First-principles data

## CaAg [Cmcm], +1% isotropic strain within the (001) plane
DFT (r2SCAN) results
density of states within about 0.2 eV of the Fermi level: 0.565 states/eV per atom
mean Fermi velocity: 5.807 10⁵ m/s
energy relative to the unstrained cell: 0.781 meV/atom
mean in-plane stress, positive in tension: 0.539 GPa

## CrPtS4 [P2/m]
DFT (LDA) results
density of states within about 0.2 eV of the Fermi level: 0.433 states/eV per atom
spin polarisation near the Fermi level: 42.68 %
largest spin moment on one atom: 2.410 μB

## NiAs-type nickel bismuthide
r2SCAN+rVV10 results
density of states within about 0.2 eV of the Fermi level: 0.612 states/eV per atom
mean Fermi velocity: 6.412 10⁵ m/s

## HfCu2Al [P4mm]
DFT (r2SCAN) results
density of states within about 0.2 eV of the Fermi level: 0.478 states/eV per atom
mean Fermi velocity: 4.925 10⁵ m/s

## SrTaSn2Si2 [Amm2]
DFT-PBEsol results
density of states within about 0.2 eV of the Fermi level: 0.527 states/eV per atom

## TiPdZn2 [Fm-3m], +2.4% [110] uniaxial strain, lateral dimensions fixed
revPBE results
density of states within about 0.2 eV of the Fermi level: 0.520 states/eV per atom
mean Fermi velocity: 3.088 10⁵ m/s

## MnSbO3 [R3m]
revTPSS results
density of states within about 0.2 eV of the Fermi level: 0.138 states/eV per atom
spin polarisation near the Fermi level: 100 %
largest spin moment on one atom: 3.663 μB

## rhodium germanide [Pnma], +1.6% uniaxial deformation along [100]
DFT-PBEsol results
density of states within about 0.2 eV of the Fermi level: 0.436 states/eV per atom
energy relative to the unstrained cell: 2.178 meV/atom
uniaxial stress, positive in tension: 3.122 GPa

## Na2ZnGeO4 [P-3m1]
DFT-PBEsol results
density of states within about 0.2 eV of the Fermi level: 0.639 states/eV per atom

## AgAl7 [Pmmm], on the lattice of CuAl7
DFT-PBEsol results
density of states within about 0.2 eV of the Fermi level: 0.402 states/eV per atom

## LaYCu2Sb4 [P4mm], -1.2% uniaxial deformation along [100]
r2SCAN+rVV10 results
density of states within about 0.2 eV of the Fermi level: 0.258 states/eV per atom

## La2NiTiO6 [P4/mmm]
DFT-PBE results
density of states within about 0.2 eV of the Fermi level: 0.179 states/eV per atom
spin polarisation near the Fermi level: 6.78 %
largest spin moment on one atom: 0.372 μB
experiment: La2NiTiO6 (P21/c): ordered moment 2.05 μB (for Ni, 1.5 K, neutron powder diffraction)

## WZrSi2 [Pmc21]
LAK results
density of states within about 0.2 eV of the Fermi level: 0.498 states/eV per atom

## TaNbAl6 [Cmmm], -2.25% biaxial strain in the (010) plane, other dimensions held
LAK results
density of states within about 0.2 eV of the Fermi level: 0.112 states/eV per atom

## Hf2ZrTiN4 [P2/m], -2% biaxial strain in the (100) plane
DFT-PBEsol results
density of states within about 0.2 eV of the Fermi level: 0.341 states/eV per atom
mean in-plane stress, positive in tension: -10.48 GPa

## Li2DyIn [Fm-3m]
r2SCAN+rVV10 results
remark: doubtful
density of states within about 0.2 eV of the Fermi level: 1.579 states/eV per atom
mean Fermi velocity: 1.121 10⁵ m/s

## SnWS2Se2 [P-6m2]
PBE+D3(BJ) results
density of states within about 0.2 eV of the Fermi level: 0.295 states/eV per atom
Drude plasma energy (mean over directions): 4.197 eV
Drude plasma energy (in the basal plane): 5.138 eV
Drude plasma energy (along c): 0.224 eV
resistivity times mean free path, ρλ (mean over directions): 20.03 10⁻¹⁶ Ω m²
resistivity times mean free path, ρλ (in the basal plane): 13.37 10⁻¹⁶ Ω m²

## WReS3Se [P3m1]
PBE+D3(BJ) results
density of states within about 0.2 eV of the Fermi level: 0.464 states/eV per atom
spin polarisation near the Fermi level: 19.07 %
largest spin moment on one atom: 0.445 μB

## ZrPdSi2 [Pmn21]
DFT-PBEsol results
density of states within about 0.2 eV of the Fermi level: 0.270 states/eV per atom

## epsilon-titanium dihydride [I4/mmm]
DFT-PBEsol results
density of states within about 0.2 eV of the Fermi level: 0.379 states/eV per atom
mean Fermi velocity: 2.502 10⁵ m/s

## TiIrGe2 [Pmn21], at the lattice parameters of TiNiGe2
SCAN results
density of states within about 0.2 eV of the Fermi level: 0.475 states/eV per atom

## Ga5PAs2Sb2 [R3m], at 4.5 GPa
DFT-PBEsol results
remark: doubtful
density of states within about 0.2 eV of the Fermi level: 0.028 states/eV per atom

## CrTiCN [R3m]
revPBE results
density of states within about 0.2 eV of the Fermi level: 0.547 states/eV per atom
mean Fermi velocity: 3.137 10⁵ m/s
spin polarisation near the Fermi level: 42.56 %
largest spin moment on one atom: 2.269 μB

## aluminium phosphide [P63/mmc]
DFT (r2SCAN) results
density of states within about 0.2 eV of the Fermi level: 0.104 states/eV per atom

## IrWO5 [Amm2], -0.8% isotropic strain within the (001) plane
rSCAN results
density of states within about 0.2 eV of the Fermi level: 0.229 states/eV per atom
energy relative to the unstrained cell: 3.424 meV/atom
mean in-plane stress, positive in tension: -5.044 GPa

## NbAg [Pmma]
TPSS results
density of states within about 0.2 eV of the Fermi level: 0.611 states/eV per atom
mean Fermi velocity: 4.645 10⁵ m/s

## ZrTiNb2N4 [C2/m], +2% [100] uniaxial strain, lateral dimensions fixed
DFT-PBE results
density of states within about 0.2 eV of the Fermi level: 0.370 states/eV per atom
energy relative to the unstrained cell: 5.830 meV/atom
uniaxial stress, positive in tension: 8.570 GPa

## PtReS4 [P2/m], P = 1 GPa
DFT-PBE results
density of states within about 0.2 eV of the Fermi level: 0.541 states/eV per atom

## NiCu2Al [Cmmm], +1.5% isotropic strain within the (010) plane
DFT-PBE results
density of states within about 0.2 eV of the Fermi level: 0.531 states/eV per atom
mean Fermi velocity: 4.643 10⁵ m/s
energy relative to the unstrained cell: 1.077 meV/atom
mean in-plane stress, positive in tension: 0.781 GPa

## PbSrHfNbO6 [F-43m], -1% isotropic strain within the (001) plane
DFT-PBEsol results
density of states within about 0.2 eV of the Fermi level: 0.328 states/eV per atom
energy relative to the unstrained cell: 3.761 meV/atom
mean in-plane stress, positive in tension: -4.302 GPa

## HfZr2CN2 [I4mm], +0.8% isotropic strain within the (001) plane
DFT (r2SCAN) results
density of states within about 0.2 eV of the Fermi level: 0.258 states/eV per atom

## TaNbO4 [Cmmm]
DFT (LDA) results
density of states within about 0.2 eV of the Fermi level: 0.465 states/eV per atom